Computed values

HSE06 run on PbBr2 (Fm-3m) finished: calculated band gap = 3.64 eV [measured: PbBr2 (Pnma): band gap 4.1 eV (8 K, two-photon excitation spectroscopy)]
HSE06 run on Rb2SrTa2O7 (I4/mmm) finished: calculated band gap = 3.61 eV
r2SCAN run on Fe(SeO4)F (C2/c) finished: calculated band gap = 1.97 eV
GW (G0W0 from r²SCAN) run on MgSiF6 (P-31c) finished: calculated band gap = 13.61 eV
r²SCAN+rVV10 run on Sr2Ni5O12 (P-1), non-spin-polarized finished: calculated band gap = 0.81 eV
DD-r²SCANH with spin-orbit coupling run on NaLaS2 (P6_3mc) finished: calculated band gap = 4.18 eV
HSE06 run on half-Heusler GdPdBi finished: calculated band gap = 0.34 eV [measured: band gap 0.07 eV (polycrystal, thermal activation of resistivity above room temperature)]
HSE06 run on CsHgBrCl2 (I4/mcm) finished: calculated band gap = 1.19 eV
HSE06 run on Cs2Zn2W3O12 (R3) finished: calculated band gap = 5.69 eV
HSE06 run on half-Heusler ZrCoBi finished: calculated band gap = 1.33 eV
r2SCAN run on Lu3GaGe (Pmc2_1) finished: calculated band gap = 0.00 eV
r2SCAN run on tetragonal K2IrBr6 finished: calculated band gap = 0.24 eV
HSE06 run on PrFeO3 (Pnma) (remark: 4f levels left out) finished: calculated band gap = 3.64 eV [measured: band gap 1.99 eV (powder, diffuse reflectance)]
HSE06 run on LuCu5S4 (C2/c) finished: calculated band gap = 2.37 eV
PBE run on Na3Fe2O3(PO4) (P1) finished: calculated band gap = 1.57 eV
HSE06 run on La2ZrS5 (C2/c) finished: calculated band gap = 1.55 eV
HSE06 run on Hf4O5N2 (Cm) finished: calculated band gap = 4.21 eV
r2SCAN run on ThMn2Cu2 (I4/mmm) finished: calculated band gap = 0.00 eV
r²SCANh run on Li4SCl2 (I-42m) finished: calculated band gap = 3.93 eV
HSE06 run on RbCuSe (P4/nmm) finished: calculated band gap = 1.30 eV
r²SCAN+rVV10 run on BaSrHf2O6 (I-42m) finished: calculated band gap = 4.51 eV
HSE06 run on Cs2AgF5 (C2/m) finished: calculated band gap = 2.78 eV
r²SCAN+rVV10 run on BaIr2As2 (P3_221) finished: calculated band gap = 0.14 eV
r2SCAN run on Mn2MoGe (I4/mmm) finished: calculated band gap = 0.00 eV
HSE06 run on BaMnSn (P4/nmm) finished: calculated band gap = 0.00 eV
PBE+U run on V3O7 (P6_3/m) finished: calculated band gap = 0.00 eV
r2SCAN run on VMoCr2Ge (Amm2) finished: calculated band gap = 0.00 eV
HSE06 run on zircon-type ScPO4 (I4_1/amd) finished: calculated band gap = 6.70 eV [measured: optical gap 7.0 eV (single crystal, excitonic)]
r²SCAN+U run on Mn2B6O11 (P4bm) finished: calculated band gap = 5.11 eV
DD-r²SCANH run on K2NaAlP2 (Ibam) finished: calculated band gap = 2.99 eV
r²SCAN+U run on LiV3O6 (P1) finished: calculated band gap = 0.26 eV
HSE06 run on Li2HfBr6 (P-31m) finished: calculated band gap = 4.35 eV